BaZnPF (P4/nmm): theory against experiment

Volume. Calculations give 21.18 Å³/atom with SevenNet-0 (machine-learned potential), 19.94 Å³/atom with PET-MAD-S 1.6+D3(BJ) (machine-learned potential), 20.53 Å³/atom with HSE06, 20.7 Å³/atom with PBE, 19.09 Å³/atom with PBEsol+D3(BJ), 22.25 Å³/atom with vdW-DF2, 20.36 Å³/atom with r²SCAN, 19.51 Å³/atom with HSE06+D3, 20.95 Å³/atom with LAK, 20.03 Å³/atom with r2SCAN+rVV10 and 20.23 Å³/atom with AFQMC on the volume (with the RPA's size correction). In the lab it is 20.42 Å³/atom (293 K, diffraction).

Lattice constant c. Calculations give 9.519 Å with PBE. Measurements give 9.457 Å (powder).

Lattice constant a. Calculations give 4.171 Å with PBE. Measurements give 4.156 Å (293 K, diffraction).